DFT results

GGA-PBE predicts that CrFeAs in P-62m, No. 189 (remark: not the ground state) has a ΔH$_{f}$ of -0.09 eV/atom.
GGA-PBEsol gives Mn3TlTe3 in P63/m a ΔH$_{f}$ of -0.18 eV/atom.
MACE-MPA-0 (machine-learned potential) gives Co$_{2}$AgAl in P-6m2, No. 187 a ΔH$_{f}$ of 0.08 eV/atom.
WC predicts that SnPb$_{4}$CGe$_{4}$ in R3m, No. 160 (remark: doubtful: it includes the strain energy of another functional's geometry) has a ΔH$_{f}$ of 0.56 eV/atom.
GGA-PBE gives Ni$_{2}$ZnSn$_{6}$ in P4/mbm, No. 127 a ΔH$_{f}$ of -0.05 eV/atom.
LDA gives Cu$_{5}$S$_{3}$Se$_{2}$ in R3m, No. 160 a ΔH$_{f}$ of -0.11 eV/atom.
SevenNet-l3i5 (machine-learned potential) predicts that MgCdZnO3 in P3m1 has a ΔH$_{f}$ of -1.65 eV/atom.
SevenNet-l3i5 (machine-learned potential) predicts that NaHNb2O6 in R3 has a ΔH$_{f}$ of -2.04 eV/atom.
In experiments on Cu3Al (phase not stated), the formation enthalpy is -16.8 kcal/mol (298 K). r²SCAN predicts that beta1-Cu$_{3}$Al has a ΔH$_{f}$ of -0.18 eV/atom.
PBE+D3(BJ) gives AlVTe4 in P-6m2 a ΔH$_{f}$ of -0.15 eV/atom.
r²SCAN predicts that SnGe2S3 in P4/mmm has a ΔH$_{f}$ of -0.20 eV/atom.
PW91 gives CO$_{2}$ in Fm-3m, No. 225 a ΔH$_{f}$ of 2.12 eV/atom.
SevenNet-l3i5 (machine-learned potential) gives PtAu$_{4}$ in Immm, No. 71 a ΔH$_{f}$ of 0.03 eV/atom.
GGA-PBE gives Fe$_{2}$Co$_{2}$Pt$_{3}$ in I4mm, No. 107 a ΔH$_{f}$ of -0.11 eV/atom.
GGA-PBEsol predicts that CsLaTi$_{2}$S$_{6}$ in P-6m2, No. 187 has a ΔH$_{f}$ of -1.45 eV/atom.
GGA-PBE predicts that Hg6S5Se in P-3m1 (remark: doubtful: it includes the strain energy of another functional's geometry) has a ΔH$_{f}$ of 0.01 eV/atom.
GGA-PBE predicts that AgMnSi in F-43m, No. 216 has a ΔH$_{f}$ of 0.37 eV/atom.
GGA-PBEsol gives HfTa in I41/amd (remark: doubtful: it includes the strain energy of another functional's geometry) a ΔH$_{f}$ of 0.17 eV/atom.
rVV10 predicts that HfPdSe$_{4}$ in P2/m, No. 10 has a ΔH$_{f}$ of -0.70 eV/atom.
PET-MAD-S 1.6 (machine-learned potential) gives Cd$_{2}$MgS$_{2}$Se in Imm2, No. 44 a ΔH$_{f}$ of -1.07 eV/atom.
optB86b-vdW gives InAuSe in P4/mmm, No. 123 (remark: doubtful: it includes the strain energy of another functional's geometry) a ΔH$_{f}$ of 0.16 eV/atom.
GGA-PBE predicts that SrPbTi2O6 in Amm2 has a ΔH$_{f}$ of -2.74 eV/atom.
GGA-PBEsol predicts that HgZrO$_{2}$Se in P4/mmm, No. 123 has a ΔH$_{f}$ of -1.67 eV/atom.
GGA-PBE predicts that WGeSi$_{2}$O$_{8}$ in Pm, No. 6 has a ΔH$_{f}$ of -2.09 eV/atom.
r²SCAN+rVV10 gives Ga$_{3}$O$_{4}$ in Fd-3m, No. 227 a ΔH$_{f}$ of -1.83 eV/atom.
PBE+U predicts that Li$_{2}$CuFeO$_{3}$ in P4$_{2}$/mnm, No. 136 has a ΔH$_{f}$ of -1.52 eV/atom.
PET-OMAD-S (machine-learned potential) gives Mo$_{6}$PbSn in Pm-3, No. 200 a ΔH$_{f}$ of 0.22 eV/atom.
LDA predicts that TiMoN$_{2}$ in P-3m1, No. 164 has a ΔH$_{f}$ of -1.40 eV/atom.
PET-OMAD-S (machine-learned potential) gives ZrSiC2 in P3m1 (P3m1 order with 38% unlike pairs) a ΔH$_{f}$ of -0.01 eV/atom.
PBE+U predicts that CsMnO2 in Cmce has a ΔH$_{f}$ of -1.78 eV/atom.
GGA-PBE gives Ca$_{2}$TiNbO$_{6}$ in P4/mmm, No. 123 a ΔH$_{f}$ of -2.95 eV/atom.
Experimentally, NiSi (Pnma) has a formation enthalpy of -86.3 kJ/mol, or -0.447 eV/atom. GGA-PBE gives NiSi in Fm-3m, No. 225 a ΔH$_{f}$ of 0.02 eV/atom.